DFT results

orthorhombic Bi1 F6 N1 S2 (Cmmm), +0.75% shear strain between [100] and [010] by HSE06+D3 -> computed band gap Eg 3.06 eV
cubic Ag3 S4 Ti1 Tl1 (P-43m) by DFT (PBEsol) -> computed band gap Eg 1.43 eV
rhombohedral Cs3 Hg3 P2 (R-3m) by mTASK -> computed band gap Eg 0.00 eV
orthorhombic Au1 Li1 P2 Sr2 (Pmm2) by r2SCAN+SOC -> computed band gap Eg 0.00 eV
trigonal Al1 As2 In2 P1 (P3m1) by HSE06 hybrid DFT -> computed band gap Eg 1.20 eV
hexagonal Ag3 Sn1 (P6_3/mmc), +1.6% biaxial strain in the (10-10) plane, other dimensions held by r2SCAN meta-GGA -> computed band gap Eg 0.00 eV; vs measured: unstrained Ag3 Sn1 (Pmmn): band gap = 0 eV (a metal, no gap)
LiScO2 (R-3m) by r2SCAN meta-GGA -> computed band gap Eg 4.34 eV
orthorhombic Mg1 O3 V1 (Cmcm) by DFT (PBEsol) -> computed band gap Eg 0.86 eV
tetragonal Ag3 Pd1 Sc4 (P4/mmm) by LAK -> computed band gap Eg 0.00 eV
hexagonal chromous sulfide (CrS) (P6_3/mmc) by vdW-DF2 (remark: not the ground state) -> computed band gap Eg 0.00 eV
NaNbO3 (P4mm) by DD-RSH-CAM -> computed band gap Eg 4.05 eV; vs measured: NaNbO3 (Pbcm): band gap = 3.4 eV (approximate typical value)
monoclinic Al4 As2 Ga1 In1 P4 (Cm), +1.5% uniaxial strain along [001] by DFT (PBEsol) -> computed band gap Eg 1.29 eV
IrCo2PdGa4 (C2) by HSEsol -> computed band gap Eg 0.00 eV
diboron trioxide-I by r2SCAN meta-GGA -> computed band gap Eg 7.37 eV; vs measured: band gap = 9.0 eV (α, hexagonal)
rhombohedral Al1 B1 Mn1 O6 Sn1 (R3) by r2SCANh -> computed band gap Eg 2.31 eV
orthorhombic Co6 Ta1 W1 (Pmm2), +2% biaxial strain in the (001) plane by MS-PBEl -> computed band gap Eg 0.00 eV
trigonal Bi1 Ni3 Pd6 Sn2 (P3m1) by HSE06 hybrid DFT -> computed band gap Eg 0.00 eV
monoclinic iron digermanide (FeGe2) (C2/m) by DFT-LDA -> computed band gap Eg 0.00 eV; vs measured: FeGe2 (I4/mcm): band gap = 0 eV (metallic, no gap)
triclinic C24H12Cl4N4O2S8 (P-1), at 0.5 GPa by mBEEF -> computed band gap Eg 0.00 eV
La5AgS8 (I-4), -0.8% biaxial strain in the (100) plane by r2SCAN0 -> computed band gap Eg 3.42 eV
tetragonal Cu5 Ni3 (P4mm), +2% uniaxial strain along [110], other dimensions held by r2SCAN meta-GGA -> computed band gap Eg 0.00 eV
orthorhombic Bi1 Li9 Sb2 (Immm), -0.75% biaxial strain in the (001) plane by DD-r2SCANH (remark: doubtful: the step to a band edge, which was taken from another method's bands, may not hold here) -> computed band gap Eg 1.45 eV
B2 ScCu (Pm-3m) by DFT-LDA -> computed band gap Eg 0.00 eV; vs measured: band gap = 0 eV (CsCl type, a metal, no gap)
tetragonal As1 In3 P2 (P-4m2), P-4m2 order with 44% unlike pairs by DFT-LDA (remark: doubtful: the gap is so narrow that the bands may be crossed or inverted) -> computed band gap Eg 0.13 eV